Computed values

potassium telluride (P6₃/mmc, no. 194) was studied in DFT (PBEsol), where its computed minimum direct energy gap equals 1.499 eV.

Within DFT (PBE), MnCr₅Sb₃ (Imm2, no. 44) is found to have a largest on-site spin moment of 3.670 μB.

Within SevenNet-0 (machine-learned potential), MgCdZn2O4 (P3m1) (P3m1 order with 10% unlike pairs) is found to have a ΔEf of -1.63 eV/atom.

Within LAK, TaP₄ (P4/mmm, no. 123) (remark: doubtful: it includes the strain energy of another functional's geometry) is found to have a ΔEf of -0.13 eV/atom.

Within MACE-MPA-0 (machine-learned potential), hafnium monosilicide (Cmmm, no. 65) (keeping the TiSi lattice) is found to have a lowest zone-centre optic mode frequency (negative when imaginary) of 181.7 cm^-1.

Within PW91, Pb₄SSeTe₂ (P2/m, no. 10) is found to have a ΔEf of -0.49 eV/atom.

WSnS3Se (P3m1) (-2% biaxial strain in the (0001) plane) was studied in PBE+D3(BJ), where its computed energy gap equals 0.00 eV.

In the lab, HfN (Fm-3m) at ambient pressure shows a volume of 11.53 Å³/atom (diffraction). rocksalt hafnium mononitride (at 10 gigapascals) was studied in DFT (PBE), where its volume per atom equals 11.3 A^3/atom.

Cd₂TeSe (P4̄m2, no. 115) was studied in bond-order (force field), where its lowest zone-centre optic mode frequency (negative when imaginary) equals 80.02 cm^-1.

Within GFN1-xTB (tight binding), In₃P₂As (P3m1, no. 156) (-0.75% (0001) biaxial strain) is found to have a volume per atom of 26.8 A^3/atom.

Ru₆MoW (P6̄m2, no. 187) (under uniaxial strain of +1% in the [0001] direction) was studied in DFT (PBE), where its volume per atom equals 14.3 A^3/atom.

Within CHGNet 0.3.0 (machine-learned potential), Sn₂Ag₃Li₃ (R3m, no. 160) (under uniaxial strain of -0.5% in the [11̄00] direction) is found to have a strain energy Es of -0.831 meV atom⁻¹ and a uniaxial stress (+ tensile, − compressive) of 1.203 GPa.

Within DFT-LDA, InB₃N₂As₂ (R3m, no. 160) (remark: doubtful: it includes the strain energy of another functional's geometry) is found to have a ΔEf of -0.19 eV/atom.

Within DFT-LDA, cadmium(II) chloride (R3̄m, no. 166) (+3% [0001]/[11̄00] shear strain) is found to have a lowest zone-centre optic mode frequency (negative when imaginary) of 141.8 cm^-1.

Within PET-OMAD-S (machine-learned potential), Mo2RuCuAl8 (Pmm2) (+2% biaxial strain in the (001) plane) is found to have a strain energy Es of 12.14 meV atom⁻¹ and an average in-plane normal stress (+ tensile, − compressive) of 5.344 GPa.

When CoBaSO (Cmcm) is measured, the ordered moment is 3.017 μB (orthorhombic, BaZnSO type, single crystal, for Co, 100 K, neutron Laue diffraction refinement). Within PBEsol+U, CoBaSO (Cmcm, no. 63) is found to have a largest on-site spin moment of 2.616 μB.

Within DFT (PBE), cubic perovskite PTO (initialized in Pm-3m symmetry) is found to have an energy relative to the I4/m phase of 39.20 meV atom⁻¹.

In experiments on SrC2 (I4/mmm), the density is 3.285 g/cm³ (X-ray) and a = 4.114, c = 6.766 Å (diffraction). Within DFT (PBEsol), tetragonal strontium dicarbide is found to have a ρ of 3.337 g/cc, a ⟨dNN⟩ of 1.756 Å, a lattice parameter a of 4.056 Å, a c-axis lattice parameter of 6.753 Å and an average of the 10 shortest interatomic distances from the Sr site of 2.899 Å.

In the lab, unstrained TiN (Fm-3m) shows a volume of 9.51 Å³/atom (diffraction). Within revPBE, titanium mononitride (-1.5% (001) biaxial strain) is found to have a volume per atom of 9.5 A^3/atom.

CeB₅C (P4mm, no. 99) was studied in DFT (PBE), where its ΔEf equals -0.32 eV/atom.

AgNd₂LiP₄ (P4̄m2, no. 115) was studied in DFT (PBE), where its ΔEf equals -0.88 eV/atom.

Experimentally, unstrained PdK2C2 (P-3m1) has a highest zone-centre phonon of 1850 cm⁻¹ (powder, Raman). Within PET-MAD-S 1.6 (machine-learned potential), PdK₂C₂ (P3̄m1, no. 164) (under uniaxial strain of -1.2% in the [0001] direction) (remark: without LO-TO splitting) is found to have a highest phonon wavenumber at q = 0 (without LO–TO splitting) of 1856 cm^-1.

Mn₂YGe₂C (P4/mmm, no. 123) (without spin polarization) was studied in DFT (r2SCAN), where its density of states N(E) averaged over approximately EF ± 0.4 eV equals 0.701 states/eV per atom.

ScMgTe₂I (P2/m, no. 10) was studied in DFT (PBEsol), where its ΔEf equals -0.86 eV/atom.

A sheet of AlB3N2P2 (-1.5% biaxial strain in its plane) was studied in DFT (PBEsol), where its strain energy Es equals 6.970 meV atom⁻¹ and its mean in-plane stress (σxx + σyy)/2 (negative in compression) equals -3.520 N/m.

BaLaZr2O6 (Fm-3m) was studied in DFT (r2SCAN) (remark: doubtful), where its density of states N(E) averaged over approximately EF ± 0.2 eV equals 0.405 states/eV per atom.

Sn₄SSe₃ (P4/mmm, no. 123) was studied in DFT (r2SCAN), where its ΔEf equals -0.40 eV/atom.

Within PET-MAD-S 1.6 (machine-learned potential), IrScAs (P6̄2m, no. 189) is found to have a B0 of 155 GPa.

Within SevenNet-l3i5 (machine-learned potential), Cu2InGaO5 (P63/mmc) is found to have a c44 of 38.82 GPa, a ν (Hill average) of 0.403, a polycrystalline longitudinal sound velocity of 5.477 km/s, a polycrystalline transverse sound velocity of 2.205 km/s and a Debye temperature ΘD from the average sound velocity of 324.5 K.

Within DFT (PBEsol), Ti₂ZrO₆ (C2, no. 5) (remark: doubtful) is found to have a computed energy gap of 3.74 eV.

Within DFT (PBE), Pb₄SnSi (P3m1, no. 156) (at 4.5 gigapascals) is found to have a volume per atom of 34.1 A^3/atom.

LiAlO2 (P41212) (+1% biaxial strain in the (001) plane) was studied in DFT (PBEsol), where its perpendicular strain ε⊥ along the (001) normal equals -0.799 %.